First-principles data

| crystal | symmetry | case | functional | result | experiment |
|---|---|---|---|---|---|
| BN | P6_3/mmc | - | rVV10 | mean atomic volume 9.2 Å³ per atom | volume = 9.04 Å³/atom (diffraction) |
| Sn5STe4 | I4/mmm | - | PET-MAD-S 1.6 (machine-learned potential) | mean atomic volume 31.1 Å³ per atom | - |
| β-H2CdO2 | - | - | r²SCAN+D4 | mean atomic volume 9.8 Å³ per atom | H2CdO2 (Cm): volume = 9.85 Å³/atom (diffraction) |
| Ru5GeSi2 | P2/m | -1% equibiaxial strain in (100) | PBE | calculated band gap 0.00 eV | - |